* NaNiAlO4 in P2/m, no. 10: r2SCAN+rVV10 total magnetic moment per atom 0.00 Bohr magnetons per atom
* CuCdCl4·4H2O in P-1, no. 2: r2SCAN+rVV10 volume per atom 12.3 Å³/atom [lab value: volume 12.84 Å³/atom (299 K, diffraction)]
* Ra2NdFeO5 in Ima2: r2SCAN+U D_calc 7.94 g/cm³, formation energy ΔEcp relative to the most competing phases 30 meV atom⁻¹
* BeGaAsTe in R3m, no. 160: HSE06 theoretical energy gap 1.73 eV
* Cs2AuO2Br in Cmcm, no. 63: HSE06 theoretical minimum direct band gap 3.57 eV
* calcite-type aluminum orthoborate: r2SCAN G-modulus 153 GPa, Young's modulus E 375 GPa
* LuZrN2 in R-3m, no. 166: r2SCAN enthalpy of formation -2.02 eV per atom
* LiIn2AlCl6 in Imm2, no. 44: r2SCAN+rVV10 volume per atom 27.2 Å³/atom
* BiGaO3 in Cm, no. 8, gap: HSE06, wavelength: 589, thickness: 500: r2SCAN+rVV10 theoretical Kane parameter Ep for the transition across the lowest direct bandgap 2.62 eV
* MnCo3 in P63/mmc: r2SCAN volume per atom 11.5 Å³/atom
* LiMnGeF7 in Pnn2: r2SCAN+rVV10 total magnetic moment per atom 0.00 Bohr magnetons per atom
* RhP2O7 in P21, no. 4: r2SCAN D_calc 3.64 g/cm³, cohesion energy 5.03 eV per atom
* Sr3LaP3 in Pm-3m, no. 221: r2SCAN volume per atom 32.6 Å³/atom
* MnI2 in Pnnm: r2SCAN+U+rVV10 total magnetic moment per atom 0.00 Bohr magnetons per atom
* SrFeOSe in P63mc, no. 186: r2SCAN+rVV10 maximum atomic magnetic moment μ_max 2.94 μ_B, net magnetization 0.00 T, FM stabilisation energy against the most favourable competing order -43 meV per magnetic atom
* manganese dioxide (MnO2) in Pnma, no. 62: r2SCAN+U D_calc 5.09 g/cm³, formation energy ΔEcp relative to the most competing phases -69 meV atom⁻¹ [lab value: MnO2 (pyrolusite, P42/mnm): density 5 g/cm³]
* LuNbNS in P63mc: PBE volume per atom 14.7 Å³/atom
* LiMg2AgC6 in Cm, no. 8: HSE06 theoretical energy gap 3.50 eV
* NaSr5Si2Bi in Imm2, no. 44: r2SCAN D_calc 3.53 g/cm³, formation energy ΔEcp relative to the most competing phases 57 meV atom⁻¹, cohesion energy 2.99 eV per atom
* K2CuAuBr6 in P21/c, no. 14: r2SCAN+rVV10 enthalpy of formation -0.98 eV per atom
* EuRe2Ru2B4 in P-4, no. 81: PBE D_calc 11.04 g/cm³, formation energy ΔEcp relative to the most competing phases 35 meV atom⁻¹, cohesion energy 6.57 eV per atom, N(EF) 0.46 per eV per atom
* Mg2NF in I41/amd: PBE D_calc 2.99 g/cm³, formation energy ΔEcp relative to the most competing phases 6 meV atom⁻¹, cohesion energy 4.14 eV per atom [lab value: density 3.07 g/cm³ (tetragonal, X-ray density, powder X-ray diffraction)]
* CoThI4Br2 in C2/m, no. 12: r2SCAN+U theoretical energy gap 2.29 eV
* VFe5Si2 in P4/mmm: PBE theoretical energy gap 0.00 eV